DFT results

Measurements on Mg(OH)2 (P-3m1) find a = 3.12, c = 4.73 Å (CdI2 type (C6)). According to MS2, brucite Mg(OH)2 in P-3m1 has a lattice constant a of 3.143 Å and a cell length c of 4.678 Å.
In experiments on MnSO4 (Cmcm), a = 5.267, b = 8.046, c = 6.848 Å (diffraction, on the paper's own axes). At the BLYP level, alpha-MnSO4 shows a lattice constant a of 5.375 Å, a cell parameter along the b axis of 8.298 Å and a cell length c of 7.027 Å.
Experiment gives UAl3 (Pm-3m) a volume of 19.23 Å³/atom (diffraction). According to revPBE, UAl3 in Pm-3m has a cell volume per atom of 19.8 Å³ per atom.
As measured, BeH2 (Ibam) has a volume of 8.09 Å³/atom (diffraction). At the HSE06 level, α-BeH2 shows a cell volume per atom of 7.8 Å³ per atom.
Experimentally, Cr5B3 (I4/mcm) has a volume of 9.18 Å³/atom (diffraction). According to rev-vdW-DF2, Cr5B3 in I4/mcm has a cell volume per atom of 9.1 Å³ per atom.
As measured, IrSb3 (Im-3) has a = 9.253 Å (skutterudite, 298 K). At the LAK level, IrSb3 in Im-3 shows a lattice constant a of 9.475 Å.
As measured, Zr2Ga (I4/mcm) has a formation enthalpy of -0.5535 eV/atom (powder, high-temperature direct synthesis calorimetry). At the r²SCAN level, Zr2Ga in I4/mcm shows a formation enthalpy of -0.53 eV per atom.
In the lab, CdCr2Se4 (Fd-3m) shows a = 10.75 Å (spinel, 298 K). According to r2SCANh, CdCr2Se4 spinel has a lattice constant a of 10.801 Å.